DFT results

formula, space group, case, method, remark, result, experiment
Mg₂ZrS₄, C2/m, -, optPBE-vdW, -, orientationally averaged effective hole mass (harmonic average) 0.487 m_0, -
Ba₃NiO₄, R-3c, "uniaxially strained by +2.4% along [11-20], zero transverse strain", r²SCAN+rVV10, -, magnetic moment per atom 0.2 μB/atom, -
K₃Ag₃Sb₂, R-3m, -, r2SCAN, -, average electronic part of the relative permittivity 7.769; directionally averaged long-wavelength refractive index 2.787, -
Mg₂PtAg, P4/mmm, -, r2SCAN, -, average volume per atom 17 Å³ per atom, -
ZrTeHI, R3m, -, r²SCAN+D3(BJ), -, average volume per atom 23 Å³ per atom, -
Ta₅TiCN₅, P3m1, -, BEEF-vdW, -, average volume per atom 11 Å³ per atom, -
ordered Sr₀.₅Ca₁.₅Ga, P4mm, -, PBEsol, -, lowest q = 0 optical phonon frequency ν_opt (minus sign if imaginary) 48.27 cm-1; e-ph resistivity at room temperature (I ∥ ab) 33.28 μΩ cm; c-axis resistivity due to electron-phonon scattering at room temperature 39.00 μΩ cm; electron-phonon interaction constant lambda 0.454; electron mean free path at room temperature 6.443 nm, -
rhombohedral perovskite LaCuO₃, -, "uniaxially strained by +2.4% along [11-20], zero transverse strain", PBEsol+DMFT, -, maximum long-time d-shell magnetic moment in the paramagnetic phase 0.106 Bohr magnetons; max. instantaneous d moment 0.938 Bohr magnetons; quasiparticle mass renormalization 1.326, -
RbZnAuS₂, Cmme, -, vdW-DF-C09, -, ΔH_f -0.9 eV/atom, -
Ta₅Pt, C2/m, "(100) biaxial strain, ε = -0.75%", SevenNet-0 (machine-learned potential), -, E_strain 0.783 meV/atom; mean biaxial stress (tension positive) -0.905 GPa, -
AlGaS₂Te, Cc, -, HSE06, -, m_e* 0.41 m_0, -
CsZnGaF₆, P312, in the CsZnAlF₆ lattice, DSH, -, computed minimum vertical band gap 12.01 eV, -
PtCu₅, P-62m, -, PET-OMat-S (machine-learned potential), -, G_H 46.43 GPa; Young's modulus (Voigt–Reuss–Hill average) 126.8 GPa; elastic constant C11 226.8 GPa; elastic constant C12 140.7 GPa; elastic constant C13 104.7 GPa; elastic constant C33 254.7 GPa, -
Rb₂SeCl₄IBr, I4mm, "(110) biaxial strain, ε = +1.2%", r2SCAN, -, E_strain 0.616 meV/atom; mean biaxial stress (tension positive) 0.248 GPa, -
NbCo2Cu, P4/mmm, -, LDA, -, ΔH_f -0.2 eV/atom, -
AgPbSeF, P4/nmm, -1.5% biaxial (001) strain at constant perpendicular cell length, r2SCAN, -, E_strain 4.528 meV/atom; mean biaxial stress (tension positive) -2.479 GPa, -
AlSiCN, P3m1, at 4 GPa, r2SCAN, without LO-TO splitting, ω_max(Γ) 820 cm-1, -
VTi3C4, Cmmm, -, HSE06, -, average volume per atom 10 Å³ per atom, -
lanthanum scandate (LaScO₃), R3c, -, GW (G₀W₀@r²SCAN), -, computed band gap 6.4 eV, LaScO3 (Pnma): band gap = 6.0 eV (onset of optical conductivity)
Sc6Sn2C, Fm-3m, -, PBEsol, -, ΔH_f -0.7 eV/atom, -
Fe₆Al₃VSi₂, Cmmm, +1.6% uniaxial deformation along [001], PBEsol, -, lowest q = 0 optical phonon frequency ν_opt (minus sign if imaginary) 187.8 cm-1, -
Ba₂YAg₅S₆, C2/m, +1% biaxial (010) strain at constant perpendicular cell length, PBEsol, -, computed band gap 1.1 eV, -
Mg₃SnO, Pm-3m, -, r2SCAN, without LO-TO splitting, ω_max(Γ) 321 cm-1, -
NaPdO₆Br, P312, -, LDA, -, average volume per atom 12 Å³ per atom, -